Q: What does PBE0 give for Al$_{3}$YLa$_{2}$O$_{9}$ (P-3m1)?
A: The calculated band gap is 5.4 eV.

Q: What does r2SCAN give for a 2D slab of GeBi$_{2}$Te$_{4}$ (biaxial strain ε$_{∥}$ = +1.5%)?
A: The calculated band gap is 0.4 eV.

Task: estimate the PBE+D3 result for GaN (P-6m2).
Answer: volume 10 Å^3/atom
As measured, GaN (P63mc) has a volume of 11.52 Å³/atom (diffraction).

Task: estimate the GW (G0W0@PBEsol) result for TaSbO$_{5}$ (Pm) (pressure: 12 GPa).
Answer: calculated band gap 4.6 eV

Q: What does PET-OMat-S (machine-learned potential) give for delafossite CuInO2 (R-3m) (+1% biaxial strain in the (10-10) plane) (remark: without LO-TO splitting)?
A: The maximum zone-center phonon frequency (no LO-TO splitting) is 610 cm-1.
Measurements on unstrained CuInO2 (3-layer polytype, R-3m) find a highest zone-centre phonon of 678 cm⁻¹ (powder, Raman).

Task: estimate the r2SCAN+D3(BJ) result for Ga$_{3}$PAs$_{2}$ (Imm2).
Answer: calculated band gap 1.5 eV

Task: estimate the WC result for Ag$_{6}$AuPd (P4/mmm) (biaxial ε$_{∥}$ = -2.4%, (001) plane).
Answer: D(E) averaged from about 0.2 eV below to about 0.2 eV above E$_{F}$ 0.213 states/eV per atom

Task: estimate the Stillinger-Weber (force field) result for Cd$_{4}$SSe$_{2}$Te (Pm).
Answer: lowest optical-branch frequency at the BZ center (negative for an imaginary mode) 67.49 cm-1